Simulation summary

## NbW2Mo3S6Se6 [P-62m], +3% uniaxial strain along [0001]
rev-vdW-DF2 results
average lateral strain: -0.120 %

## monoclinic AgCuAl₂ [#8]
SevenNet-0 (machine-learned potential) results
isotropic shear modulus μ (Hill approximation): 17.99 GPa
polycrystalline Young's modulus (Hill): 51.19 GPa
Poisson's ratio (Voigt–Reuss–Hill average): 0.423
polycrystalline longitudinal sound velocity: 4.671 km/s
speed of sound (shear waves, polycrystal): 1.709 km/s
elastic-constant Debye temperature TD: 233.3 K

## monoclinic Pb₄NF₄Cl [#8]
rVV10 results
electron effective mass: 0.70 m₀

## monoclinic Hf₂ZrCN₂ [#5], (001)-plane biaxial strain: +2.4%
DFT-PBE results
unit cell dimension a: 5.756 Å
lattice parameter b: 9.991 Å
lattice parameter c: 5.562 Å
mass density: 10.79 g cm⁻³
mean distance to the closest neighbouring atom: 2.297 Å
shortest center-to-vertex distance in the Hf coordination polyhedron: 2.286 Å

## SnGeSi2O8 [C2/m]
SevenNet-0 (machine-learned potential) results
isotropic shear modulus μ (Hill approximation): 132.6 GPa
polycrystalline Young's modulus (Hill): 335.9 GPa
Poisson's ratio (Voigt–Reuss–Hill average): 0.267
polycrystalline longitudinal sound velocity: 8.744 km/s
speed of sound (shear waves, polycrystal): 4.931 km/s
elastic-constant Debye temperature TD: 770.3 K

## monoclinic Cd₃ZnS₃Se [#6]
SCAN results
theoretical bandgap energy: 1.5 eV

## orthorhombic Nb₂Ti₃N₅ [#71]
DFT (LDA) results
remark: doubtful: it includes the strain energy of another functional's geometry
heat of formation: -1.9 eV per atom

## trigonal SnGe₂SiO₈ [#156]
MACE-MPA-0+D3(BJ) (machine-learned potential) results
mean atomic volume: 22 Å³/atom

## AuCuCd2Si2 [F222]
MACE-MPA-0 (machine-learned potential) results
lowest zone-center optical phonon frequency (negative if imaginary): 45.67 1/cm

## monoclinic FeCo₂Ni [#10]
DFT-PBEsol results
magnetic moment per atom: 1.6 Bohr magnetons per atom

## tetragonal LuTaO₄ [#115]
WC results
mean atomic volume: 11 Å³/atom
measured: LuTaO4 (P2/c): volume = 11.92 Å³/atom (diffraction)

## vacancy-ordered double perovskite Cs₂SnI₆
PET-OMat-S (machine-learned potential) results
mean atomic volume: 49 Å³/atom
measured: volume = 43.67 Å³/atom (293 K, diffraction)

## B20 MnSi
DFT-PBEsol results
magnetic moment per atom: 0.5 Bohr magnetons per atom
measured: saturation moment per atom = 0.2 μB (B20, spontaneous moment per Mn; helimagnetic in zero field)

## SnZnO2 [C2/m]
rev-vdW-DF2 results
unit cell dimension a: 6.074 Å
lattice parameter b: 3.501 Å
lattice parameter c: 11.79 Å
mass density: 5.808 g cm⁻³
mean distance to the closest neighbouring atom: 2.107 Å
β angle of the conventional unit cell: 99.66 °

## hexagonal WMoSe₄ [#187]
PBE+D3(BJ) results
unit cell dimension a: 3.276 Å
lattice parameter c: 12.74 Å
mass density: 8.351 g cm⁻³
mean distance to the closest neighbouring atom: 2.530 Å
shortest center-to-vertex distance in the W coordination polyhedron: 2.534 Å
longest center-to-vertex distance in the W coordination polyhedron: 2.534 Å

## orthorhombic TaVO₅ [#63], at a pressure of 6 GPa
DFT-r2SCAN results
mean atomic volume: 15 Å³/atom
measured: TaVO5 (Pnma) at ambient pressure: volume = 16.19 Å³/atom (diffraction)

## WMoRu6 [P-6m2], -1.5% uniaxial strain along [1-100]
DFT-PBE results
unit cell dimension a: 5.444 Å
lattice parameter c: 4.375 Å
mass density: 12.98 g cm⁻³
mean distance to the closest neighbouring atom: 2.696 Å
shortest center-to-vertex distance in the Ru coordination polyhedron: 2.695 Å
longest center-to-vertex distance in the Ru coordination polyhedron: 2.776 Å

## orthorhombic HfTaSi₄ [#38]
PET-OMAD-S (machine-learned potential) results
mean atomic volume: 15 Å³/atom

## cubic WSe₃ [#221]
DFT-PBE results
lowest zone-center optical phonon frequency (negative if imaginary): -54.37 1/cm

## monoclinic In₂GaAlO₆ [#8], +1% (100) biaxial strain, out-of-plane dimension fixed
DFT-PBE results
mean distance to the closest neighbouring atom: 1.938 Å
shortest center-to-vertex distance in the Ga coordination polyhedron: 1.943 Å
longest center-to-vertex distance in the Ga coordination polyhedron: 2.220 Å

## hexagonal CuIn₂GeO₆ [#187], (112̄0)-plane biaxial strain: +1.5%
PBEsol+D3(BJ) results
remark: doubtful
mean density of states in a window of roughly ±0.2 eV centred on EF: 0.115 states/eV per atom
DOS spin polarization near EF: 10.00 %

## NbWSi4 [C2/m], +1.5% uniaxial strain along [010]
rev-vdW-DF2 results
theoretical bandgap energy: 0.0 eV

## hexagonal InGaSSe [#187], (0001)-plane biaxial strain: +1.5%
r2SCAN+D4 results
mean atomic volume: 26 Å³/atom

## tetragonal Mg₂CdZnO₄ [#99]
HSE06@PBE results
theoretical bandgap energy: 1.8 eV

## trigonal MnFeCo [#156], [112̄0] axis strained uniaxially by +1.6%
DFT-PBEsol results
remark: doubtful
mean atomic volume: 10 Å³/atom

## rhombohedral Ge₂SSe [#166]
DFT-PBE results
elastic stiffness c44: 61.94 GPa
Poisson's ratio (Voigt–Reuss–Hill average): 0.197
polycrystalline longitudinal sound velocity: 4.948 km/s
speed of sound (shear waves, polycrystal): 3.039 km/s
elastic-constant Debye temperature TD: 360.0 K

## hexagonal ScBN₂ [#187], in the AlBN₂ lattice
DFT (LDA) results
mean density of states in a window of roughly ±0.2 eV centred on EF: 0.440 states/eV per atom
average band velocity magnitude at EF: 2.736 10⁵ m/s

## 2H delafossite CuGaO₂, (0001)-plane biaxial strain: +2%
DFT-PBEsol results
ΔE vs. the undeformed cell: 7.325 meV/atom
mean biaxial stress (tension positive): 5.189 GPa

## orthorhombic MoFeNi₂P₂ [#38], (001)-plane biaxial strain: -1%
DFT-PBEsol results
mean atomic volume: 11 Å³/atom

## cubic perovskite SrNbO₃ [#221], (001)-plane biaxial strain: +2.4%
SCAN results
remark: doubtful: the k-mesh, or the interpolation on it, may be too coarse
N(EF): 0.263 states/eV per atom

## Zn2SSe [P3m1], +4.5% biaxial strain in the (0001) plane
PET-OMat-S (machine-learned potential) results
mean atomic volume: 23 Å³/atom

## monoclinic Y₂HfGeO₇ [#8], at a pressure of 7.5 GPa
DFT-PBE results
mean atomic volume: 12 Å³/atom